Formula	Symmetry	System	Theory	Remark	Result	measured
15R-SiC	R3m	-	HSE06	-	computed lowest direct band-gap energy E$_{dir}$ 4.269 eV	SiC (cubic, F-43m): smallest direct gap 6.0 eV (300 K)
In$_4$NPAs$_2$	#156	-	PBEsol	-	cell volume per atom 24.1 A^3/atom	-
CsRb$_2$KF$_4$	#44	-	HSE06	-	cell volume per atom 24.4 A^3/atom	-
Mo4TeSSe6	Cm	-	DD-r²SCANH	-	computed bandgap 1.13 eV	-
La$_2$CuAl$_7$	#99	-	PBEsol	doubtful: the average over energy may be far from the value at the Fermi level itself, and can even change the other way	density of states within about 0.2 eV of the Fermi energy 0.392 states/eV per atom	-
Al$_4$RhNi	#97	-	r2SCAN	-	cell volume per atom 14.9 A^3/atom	-
Ag$_2$HgGeS$_3$Te	#8	(001)-plane biaxial strain: +3%, cell clamped out of plane	r²SCAN0	doubtful	computed lowest direct band-gap energy E$_{dir}$ 1.704 eV	-
SrPbSe$_2$	#166	-	r2SCAN	-	average electron effective mass 0.24 m₀	-
HfZr2TiO8	Pm	+3% biaxial strain in the (001) plane	evGW0@r²SCAN	-	computed bandgap 6.13 eV	-
TiHfTaGe$_6$	#3	pressure: 4.5 GPa	PBEsol	-	lowest Γ-point phonon frequency excluding acoustic modes (imaginary reported as negative) 84.49 cm⁻¹	-
Ti$_4$Pt$_4$GeSi$_3$	#121	-	OFR2	-	computed lowest direct band-gap energy E$_{dir}$ 1.039 eV	-
W$_2$IrPt	#123	-	PET-OMat-S (machine-learned potential)	without LO-TO splitting	highest optical phonon frequency at Γ 188 cm⁻¹	-
TaIrAl	#107	-	PBEsol	-	electrical resistivity at 300 K 28.7 uOhm cm	-
Ba$_2$CuZnGa$_2$	#187	-	PBEsol	-	lowest Γ-point phonon frequency excluding acoustic modes (imaginary reported as negative) 47.37 cm⁻¹; phonon resistivity ρ$_{ph}$ perpendicular to c at T = 300 K 70.54 uOhm cm; λ$_{ep}$ 0.998; mean free path l$_e$ of conduction electrons at 300 K 2.035 nm	-
4H-zinc(II) sulfide	-	uniaxial strain ∥ [11$\bar{2}$0]: +1%	PBEsol	-	lowest Γ-point phonon frequency excluding acoustic modes (imaginary reported as negative) 55.07 cm⁻¹; average high-frequency dielectric constant 6.063; n$_∞$ (orientational average) 2.462	unstrained ZnS (ZnS type): electronic permittivity 5.07; unstrained ZnS (phase not stated): refractive index 2.26 (below the gap)
2H-metallic silver	-	+6.75% [0001]/[11$\bar{2}$0] shear strain	HSE06	-	computed bandgap 0.00 eV	unstrained Ag (Fm-3m): band gap 0 eV (a metal, no gap)
PdNiSi$_2$	#31	-	PBEsol	-	electrical resistivity at 300 K 13.0 uOhm cm	-
BaSrZn$_2$O$_4$	#31	-	r²SCAN+D4	doubtful: it includes the strain energy of another functional's geometry	enthalpy of formation -2.32 eV per atom	-
MgAs$_2$O$_6$	#12	-	LDA	-	enthalpy of formation -1.56 eV per atom	-
BaMn$_2$PAs	#107	-	HSE06	doubtful: it relaxed to a cell whose proportions differ from the given one's by over 8%	speed of sound (shear waves, polycrystal) 2.204 km/s; Debye temperature derived from elastic moduli 252.9 K	-
Ba$_3$Lu$_4$O$_9$	#146	+2.25% [1$\bar{1}$00]/[0001] shear strain	CHGNet 0.3.0+D3(BJ) (machine-learned potential)	-	E(ε) − E(0) 0.973 meV/atom; τ$_{shear}$ 0.859 GPa	-
TiP2O6F2	P-3	-	rVV10	-	elastic stiffness coefficient c$_{33}$ 27.66 GPa; elastic stiffness coefficient c$_{44}$ 20.41 GPa	-
LuGaAl2O6	R3m	-	N12	-	directionally averaged hole effective mass (harmonic mean) 0.964 m₀	-
BaRhAu$_2$	#166	-	r2SCAN	-	mass density 10.46 g/cm³; mean nearest-neighbour distance 2.831 Å; lattice parameter a 4.611 Å; unit-cell edge length c 16.40 Å; average distance from the Au site to its 6 nearest neighbors 2.767 Å	-